LDA run on Y2MnCo3 [R-3m] finished: ΔE_f = -0.2 eV per atom
HSE06+D3 run on C4H5ClN2O4 [P21/c], pressure: 6 GPa finished: volume per atom = 8 Å3/atom [experimental value: C4H5ClN2O4 (P21/c) at ambient pressure: volume = 10.63 Å³/atom (294 K, diffraction)]